{"compound": "chalcopyrite CuInSe2(110) surface", "system": "d_slab = 4.2 Å", "method": "GGA-PBE", "ionization potential [eV]": 5.30, "experiment": "CuInSe2 (I-42d): ionisation energy = 5.65 eV (single crystal, (011) face, photoelectron spectroscopy)"}
{"compound": "GaAl2P2As", "space_group": "P3m1", "system": "(11-20) surface, 7.8 Å film", "method": "revPBE+D3(BJ)", "ionization potential [eV]": 5.41}
{"compound": "HfPtSSe3", "space_group": "Pm", "system": "two-dimensional structure, 2-layer slab", "method": "PBE+D3(BJ)", "remark": "doubtful", "ionization potential [eV]": 5.20}
{"compound": "AlNbO4(010) surface", "space_group": "Pbcn", "system": "d_slab = 16.9 Å", "method": "GGA-PBEsol", "ionization potential [eV]": 6.83}
{"compound": "Al2As2GaP(100) surface", "space_group": "Imm2", "system": "d_slab = 8.0 Å", "method": "HSE06 hybrid DFT", "ionization potential [eV]": 5.85}
{"compound": "α-cristobalite O2Si(100) surface", "space_group": "P41212", "system": "d_slab = 10.1 Å", "method": "r2SCAN meta-GGA", "ionization potential [eV]": 7.03, "experiment": "O2Si (amorphous): ionisation energy = 9.4 eV"}
{"compound": "Cd2V2O7", "space_group": "C2/m", "system": "(110) surface, 11.1 Å film", "method": "GGA-PBE", "ionization potential [eV]": 7.22}
{"compound": "Al2AsInP2(100) surface", "space_group": "Imm2", "system": "d_slab = 8.0 Å", "method": "GGA-PBE", "ionization potential [eV]": 5.55}
{"compound": "3R-MoS2", "system": "two-dimensional structure, 3-layer slab", "method": "HSE06@PBE", "remark": "doubtful", "ionization potential [eV]": 5.49, "experiment": "MoS2 (2H monolayer, P63/mmc): ionisation energy = 6.02 eV (monolayer, UPS)"}
{"compound": "O4WZn(001) surface", "space_group": "P2/c", "system": "d_slab = 10.0 Å", "method": "GGA-PBE", "ionization potential [eV]": 7.74}
{"compound": "WMoS2Se2", "space_group": "Pm", "system": "sheet, 1 layer", "method": "r2SCAN+D3(BJ)", "remark": "doubtful", "ionization potential [eV]": 6.09}
{"compound": "YSc3InN5", "space_group": "Imm2", "system": "(010) surface, 9.2 Å film", "method": "GGA-PBEsol", "ionization potential [eV]": 3.83}
{"compound": "Sb2Te3", "space_group": "R-3m", "system": "two-dimensional structure, 2-layer slab", "method": "PBE+D3", "ionization potential [eV]": 3.81}
{"compound": "NaMgAs", "space_group": "P4/nmm", "system": "(001) surface, 14.4 Å film", "method": "HSE03", "ionization potential [eV]": 3.25}
{"compound": "beta-N4Si3(0001) surface", "system": "d_slab = 5.8 Å", "method": "GGA-PBEsol", "ionization potential [eV]": 6.23}
{"compound": "AlGaPSb(11-20) surface", "space_group": "R3m", "system": "d_slab = 6.2 Å", "method": "PBE+D3", "ionization potential [eV]": 5.05}